Calculated properties

CePd₂Si₂ (cerium palladium silicide) (I4/mmm)
functional: PW91
calculated bandgap energy: 0.00 eV
experimental value: band gap 0 eV (a metal, no gap)

WMoS2Se2 (P-6m2)
functional: r²SCAN+rVV10
V/N: 19.3 Å³/atom

Al₃GaO₆ (aluminum gallium oxide) (Cm), under biaxial strain of -3% in the (010) plane
functional: DFT (PBEsol)
strain energy per atom: 22.95 meV per atom
⟨σ∥⟩ (tension positive): -12.88 GPa

Au2SbAsO8 (C2)
functional: SCAN
remark: doubtful: it includes the strain energy of another functional's geometry
formation energy: -0.81 eV atom⁻¹

yttrium monoaluminate (YAlO₃) (R32), uniaxial strain ∥ [11̄00]: +2.4%
functional: MACE-MPA-0 (machine-learned potential)
strain energy per atom: 4.416 meV per atom
applied uniaxial stress (σ > 0 for tension): 4.969 GPa

vanadium(IV) oxide (VO₂), free-standing 2D crystal, with the lattice vectors of NbO₂
functional: DFT-LDA
remark: doubtful
WF: 7.93 eV

NaCl-type boron monoarsenide
functional: revPBE
density of states within about 0.2 eV of the Fermi energy: 0.393 states/eV per atom
average band velocity magnitude at EF: 12.43 10⁵ m/s

In₂GaAlN₄ (indium gallium aluminum nitride) (P3m1), ordering with P3m1 symmetry, 10% of pairs unlike
functional: GFN1-xTB (tight binding)
configurational energy relative to the ordered P3m1 structure containing 40% unlike pairs: 9.923 meV per atom

YLuTa2O8 (C2)
functional: DFT (PBEsol)
V/N: 11.9 Å³/atom

niobium hemicarbide (Nb₂C) (P3̄m1)
functional: DFT (PBEsol)
V/N: 13.8 Å³/atom

Ga₂NP (P3m1), ordering with P3m1 symmetry, 12% of pairs unlike
functional: DFT (PBE)
crystal density: 4.765 g/cm³
mean distance to the closest neighbouring atom: 2.112 Å
length of lattice vector a: 3.567 Å
c: 23.33 Å

AuGaSeTe (I2₁2₁2₁)
functional: DFT-LDA
V/N: 26.0 Å³/atom

Sc₄In₂AlN₇ (scandium indium aluminum nitride) (R3m), uniaxial strain ∥ [0001]: +1.5%
functional: DFT (PBE)
strain averaged over the two transverse directions: -0.257 %

Na₄VO₄ (sodium vanadium oxide) (I4̄)
functional: DFT (PBEsol)
crystal density: 2.155 g/cm³
mean distance to the closest neighbouring atom: 1.977 Å
length of lattice vector a: 7.975 Å
c: 5.014 Å
mean Na-site bond distance (CN = 3): 2.302 Å

MnSe (I-4m2)
functional: DFT-LDA
total magnetic moment per atom: 0.00 μ_B/atom

Nb₂PAsS₆ (Cm), with the lattice vectors of V₂PAsS₆
functional: DFT (PBE)
density of states within about 0.2 eV of the Fermi energy: 0.603 states/eV per atom

WVSe₂Te₂ (P6̄m2), magnetic ordering: ferromagnetic
functional: DFT (r2SCAN)
total magnetic moment per atom: 0.18 μ_B/atom

bismuth antimonide (BiSb) (P6₃mc)
functional: DFT (PBE)
density of states within about 0.2 eV of the Fermi energy: 0.337 states/eV per atom
average band velocity magnitude at EF: 3.233 10⁵ m/s

Mo₃TaCo₁₂ intermetallic (R3̄m)
functional: EAM (force field)
V/N: 12.3 Å³/atom

SrAl2HfO6 (P4/mmm), at 15 GPa
functional: HSE06@PBE
calculated bandgap energy: 4.02 eV

Be₄I₅Br₃ (P1)
functional: PBE+D3(BJ)
conduction-band effective mass: 0.91 m₀

Ge₃Si₅ (Amm2), under biaxial strain of +2% in the (100) plane
functional: SevenNet-0 (machine-learned potential)
remark: without LO-TO splitting
highest phonon wavenumber at q = 0 (without LO–TO splitting): 378 cm⁻¹

K₆NaCrAs₄ (potassium sodium chromium arsenide) (Pmn2₁)
functional: DFT (PBE)
formation energy: -0.33 eV atom⁻¹

VNbO₄ (vanadium niobium oxide) (I4̄m2)
functional: DFT (PBEsol)
V/N: 12.0 Å³/atom

WNb₂C₃ (tungsten niobium carbide) (P3̄m1)
functional: vdW-DF2
density of states within about 0.2 eV of the Fermi energy: 0.425 states/eV per atom

MgZnAs₂O₇ (C2)
functional: PBE+D3
remark: doubtful: the cell isn't fully relaxed
calculated minimum direct energy gap: 2.485 eV

TiZn₂ intermetallic (P6₃/mmc), with the lattice vectors of TiMn₂
functional: DFT (PBE)
mean distance to the closest neighbouring atom: 2.479 Å
mean Zn-site bond distance (CN = 6): 2.387 Å

wurtzite ZnTe (P63mc), -2% uniaxial strain along [0001]
functional: PET-OMat-S+D3(BJ) (machine-learned potential)
V/N: 27.9 Å³/atom
experimental value: unstrained ZnTe (P63mc): volume 27.59 Å³/atom (diffraction)

rhombohedral BiFeO3 (R3c)
functional: RPBE
remark: not the ground state
density of states within about 0.2 eV of the Fermi energy: 0.585 states/eV per atom
spin polarization around the Fermi energy: -58.92 %
maximum site-projected spin moment: 3.343 Bohr magnetons
experimental value: ordered moment 3.9 μB (for Fe, give or take 0.2, including the spin that spreads onto neighbouring oxygen, at 5 K, by inelastic neutron scattering, on a single crystal)

Nb3AlC2 (P63/mmc), -1% biaxial strain in the (0001) plane
functional: DFT (PBEsol)
calculated bandgap energy: 0.00 eV

A15 V3Si (Pm-3n), -2% biaxial strain in the (001) plane
functional: MACE-MPA-0 (machine-learned potential)
strain energy per atom: 10.64 meV per atom
⟨σ∥⟩ (tension positive): -7.241 GPa

Sb2SeTe2, sheet, +1% biaxial strain in its plane
functional: DFT (PBEsol)
IP: 5.03 eV